1. SbF3 in Ama2, at 0.5 GPa: PET-OMAD-S+D3(BJ) (machine-learned potential) lowest zone-center optical phonon frequency (negative if imaginary) 69.82 1/cm
2. MgHg2Zn3Te6 in P3m1: PET-OMAD-S+D3(BJ) (machine-learned potential) lowest zone-center optical phonon frequency (negative if imaginary) 12.59 1/cm
3. Ag2CdGeSe3Te in Cm, +0.8% (010) biaxial strain: PET-OMat-S (machine-learned potential) volume per atom 28.9 Å^3/atom
4. CuAgZnTiS4 in I-4: rSCAN reciprocal of the direction-averaged inverse hole effective mass 1.893 m_0
5. Mg2Sc6CO in Fm-3m: DFT-PBEsol (remark: doubtful) electron-phonon resistivity at 300 K 136.8 μΩ cm
6. LiTiRhPb in F-43m: DFT-HSE06 calculated band-gap energy 1.45 eV
7. Tl3TaSe4 in I-43m, on the lattice of Tl3TaS4: DFT-PBEsol (remark: without LO-TO splitting) highest Γ-point phonon frequency 278 1/cm
8. InSiO3 in P-31m: DFT-HSE06 volume per atom 13.5 Å^3/atom
9. Cd7S5Se2 in R3m: PET-OMAD-S (machine-learned potential) (remark: without LO-TO splitting) highest Γ-point phonon frequency 290 1/cm
10. Bi5SbAs3Se3 in Cm: DFT-PBEsol formation enthalpy -0.10 eV atom⁻¹
11. Sc2AgF8 in C2/m: r²SCAN+rVV10 DOS near EF (about ±0.4 eV) 0.208 states/eV per atom
12. 4Hb-tantalum disulfide in P6_3/mmc, -0.75% (11-20) biaxial strain: r²SCAN+D3(BJ) (remark: without LO-TO splitting) highest Γ-point phonon frequency 402 1/cm [measured: unstrained TaS2 (2H, P63/mmc): highest zone-centre phonon = 400 cm⁻¹ (Raman spectroscopy)]
13. Cs2TaNbO6 in R3m: PET-OMAD-S (machine-learned potential) (remark: without LO-TO splitting) highest Γ-point phonon frequency 817 1/cm
14. CsKS in P4_2/mmc: DFT-PBEsol formation enthalpy -1.05 eV atom⁻¹
15. In3AlSe6 in R3, +1.5% biaxial (0001) strain at constant perpendicular cell length: DFT-r2SCAN (remark: doubtful: the gap is so narrow that the bands may be crossed or inverted) calculated band-gap energy 0.02 eV
16. Ge3As4 in P-43m: DFT-PBEsol formation enthalpy 0.02 eV atom⁻¹